Simulation summary

tetragonal cadmium germanium diphosphide (CdGeP<sub>2</sub>) (I-42d, No. 122), on the lattice of ZnGeP2 / LDA / theoretical band gap: 1.15 eV; vs experiment: unstrained CdGeP2 (chalcopyrite, I-42d): band gap = 1.72 eV (298 K, direct)
cubic indium monophosphide (F-43m, No. 216), at 1.5 GPa / GW (G₀W₀@LDA) / theoretical band gap: 1.37 eV; vs experiment: InP (F-43m) at ambient pressure: band gap = 1.42 eV (Varshni fit to 0 K)
CuIr (P4/mmm) / PBE / mean atomic volume: 13.4 Å³/atom
tetragonal VTaNbC<sub>3</sub> (I4mm, No. 107) / PBEsol / crystallographic density D<sub>x</sub>: 9.623 g/cm3 / ⟨d<sub>NN</sub>⟩: 2.128 angstrom / a-axis length: 3.084 angstrom / lattice parameter c: 13.09 angstrom / average V-site bond length (6 nearest neighbors): 2.169 angstrom
cubic Sr<sub>4</sub>SO<sub>3</sub> (Pm-3m, No. 221) / PBEsol (remark: doubtful: the cell and its end members may not have kept one structure) / alloy formation enthalpy from the Fm-3m parent compounds SrO and SrS: 213.3 meV/atom
β-elemental tin (I4<sub>1</sub>/amd, No. 141), +2% biaxial strain in the (001) plane, other dimensions held / r2SCAN / density of electronic states g(E) within roughly 0.2 eV on either side of the Fermi level: 0.468 states/eV per atom / Fermi-surface average of v<sub>F</sub>: 13.04 10⁵ m/s / direction-averaged Drude plasma frequency: 8.920 eV / basal-plane Drude plasma energy ħω_p: 9.212 eV / intraband plasma energy for polarisation parallel to the c axis: 8.305 eV / orientationally averaged ρλ figure of merit: 8.746 10⁻¹⁶ Ω m²
cubic ordered Rb<sub>0.75</sub>K<sub>0.25</sub>F (Pm-3m, No. 221) / PBEsol / static dielectric constant ε<sub>0</sub>: 7.7
WSiC2 (P-4m2) / r2SCAN / crystallographic density D<sub>x</sub>: 8.309 g/cm3 / ⟨d<sub>NN</sub>⟩: 1.944 angstrom / a-axis length: 3.147 angstrom / lattice parameter c: 4.762 angstrom / average W-site bond length (4 nearest neighbors): 2.037 angstrom
cubic elemental rhodium (Rh) (Fm-3m, No. 225) / PBEsol / single-crystal elastic constant C44: 211.7 GPa / ν<sub>VRH</sub>: 0.253 / polycrystalline longitudinal sound velocity: 6.468 km/s / isotropic aggregate V<sub>S</sub>: 3.718 km/s / Debye temperature from elastic wave velocities: 516.3 K; vs experiment: C44 = 184 GPa (fcc, 300 K), Poisson's ratio = 0.26 (fcc, 293 K), longitudinal speed of sound = 6190 m/s (fcc, 293 K), transverse speed of sound = 3470 m/s, or 3.47 km/s, Debye temperature = 480 K (low-temperature value)
rhombohedral HfSiC<sub>2</sub> (R3m, No. 160) / PBEsol (remark: doubtful) / static dielectric constant ε<sub>0</sub>: 17.0
trigonal GaB<sub>2</sub>P<sub>3</sub> (P3m1, No. 156) / PET-MAD-S 1.6 (machine-learned potential) (remark: without LO-TO splitting) / maximum zone-center phonon frequency (no LO-TO splitting): 758 cm⁻¹
orthorhombic TaMo<sub>2</sub> (Fmmm, No. 69) / PET-OMAD-S (machine-learned potential) / G<sub>VRH</sub>: 78.06 GPa / Hill-averaged Young's modulus: 210.7 GPa / ν<sub>VRH</sub>: 0.349 / polycrystalline longitudinal sound velocity: 5.115 km/s / isotropic aggregate V<sub>S</sub>: 2.461 km/s / Debye temperature from elastic wave velocities: 326.8 K